{"compound": "beta-MgAgSb", "space_group": "P4/nmm", "method": "SCAN", "volume per atom [Å3/atom]": 21.9, "observed": "MgAgSb (I-4c2): volume 22.27 Å³/atom (diffraction)"}
{"compound": "ScTiN", "space_group": "No. 156", "method": "r²SCAN-L", "volume per atom [Å3/atom]": 14.1}
{"compound": "Mg4TaNbN6", "space_group": "No. 5", "method": "DFT-HSE06", "volume per atom [Å3/atom]": 10.3}
{"compound": "Sb2S2Te", "space_group": "No. 166", "system": "-1.5% biaxial strain in the (0001) plane", "method": "optB86b-vdW", "volume per atom [Å3/atom]": 26.5}
{"compound": "ordered Si0.5Ge0.5", "space_group": "No. 44", "system": "-0.8% biaxial strain in the (001) plane", "method": "Tersoff (force field)", "volume per atom [Å3/atom]": 22.4}
{"compound": "HfMoN", "space_group": "No. 129", "method": "optB88-vdW", "volume per atom [Å3/atom]": 13.3}
{"compound": "MgZnSSe", "space_group": "No. 25", "system": "+1% biaxial strain in the (001) plane", "method": "CHGNet 0.3.0 (machine-learned potential)", "volume per atom [Å3/atom]": 23.5}
{"compound": "RuCuIn", "space_group": "P4/nmm", "method": "DFT-PBEsol", "volume per atom [Å3/atom]": 14.8}
{"compound": "2H-WTe2", "space_group": "P63/mmc", "system": "+0.8% uniaxial strain along [0001]", "method": "DFT (LDA)", "volume per atom [Å3/atom]": 24.4}
{"compound": "CdZn2PBr3", "space_group": "No. 6", "method": "optPBE-vdW", "volume per atom [Å3/atom]": 28.7}
{"compound": "ScZnSn", "space_group": "Cmcm", "method": "HSEsol", "volume per atom [Å3/atom]": 19.3}
{"compound": "Zr5C2N3", "space_group": "P-6m2", "method": "LAK", "volume per atom [Å3/atom]": 13.2}
{"compound": "Li4Mg2Cd2BiSb3", "space_group": "Fmm2", "method": "DFT-PBEsol", "volume per atom [Å3/atom]": 24.5}
{"compound": "Ca2MgO3", "space_group": "Immm", "method": "vdW-DF-cx", "volume per atom [Å3/atom]": 12.5}
{"compound": "Cr3WCu4Al4", "space_group": "No. 107", "method": "DFT-HSE06", "volume per atom [Å3/atom]": 12.9}
{"compound": "Cs2AuF", "space_group": "No. 166", "method": "SevenNet-l3i5 (machine-learned potential)", "volume per atom [Å3/atom]": 39.0}